[DFT-r2SCAN] ilmenite-type zinc metagermanate(0001) slab (space group R-3): E_vac − E_VBM = 6.73 eV
[r2SCAN+rVV10] Cu2 Te3 (space group C2/m): heat of formation = 0.01 eV per atom
[DFT-HSE06] SrZnO2 (space group Pnma): calculated bandgap energy = 3.89 eV; vs observed: SrZnO2 (Pnma): band gap 3.95 eV (nanostructure, optical absorption edge)
[DFT-r2SCAN] Co5 O8 (space group F-43m): ρ_calc = 5.57 g cm⁻³, signed distance to the hull of all other phases (positive above) = 55 meV per atom, cohesive energy of the solid = 4.75 eV per atom, total density of states (TDOS) at E_F = 0.74 per eV per atom
[DFT-r2SCAN] 9R-barium ruthenium trioxide: particle elongation (Gibbs–Wulff construction) = 1.28, flatness of the Wulff construction = 1, area fraction of the dominant facet family in the Wulff shape = 49.9 %, mean surface energy of the equilibrium morphology = 0.94 J m⁻², energy of formation for a particle 5 nanometres in size = -1.937 eV per atom, Wulff shape sphericity Ψ = 0.91
[r2SCAN+U] O9 Ti2 V4(01-12) slab (space group P-3c1): surface energy = 1.45 J m⁻²
[r2SCAN+U] Li4 Mn3 O7 (space group P-1) (remark: the magnetic order is undecided): largest atomic magnetic moment = 3.29 Bohr magnetons, μ_0M_s = 0.28 T, min(E_non-FM) − E_FM = -33 meV per magnetic atom
[DFT-r2SCAN] Lu1 O5 Sc1 Si1 (space group C2/c): V/N = 12.5 Å³ per atom
[DFT-r2SCAN] MgSnO3 (magnesium metastannate) (space group R32): B_0 = 167 GPa
[DFT (LDA)] L12 ScAl3 (space group Pm-3m): ρ_calc = 3.19 g cm⁻³, signed distance to the hull of all other phases (positive above) = -112 meV per atom, total density of states (TDOS) at E_F = 0.31 per eV per atom; vs observed: density 3.032 g/cm³ (X-ray density)
[DFT-r2SCAN] As1 In2 Li1 Te2 (space group Cc), ISPIN = 1: calculated bandgap energy = 1.32 eV
[r2SCAN+rVV10] Cd1 K1 Pr1 Te3 (space group Cmcm): heat of formation = -1.27 eV per atom